Simulation summary

PET-OMAD-S (machine-learned potential) gives 4H-silicon carbide ([0001] axis strained uniaxially by +1%) a volume of 10.4 Å³ per atom. In experiments on unstrained SiC (51-layer polytype, R3m), the volume is 10.34 Å³/atom (diffraction).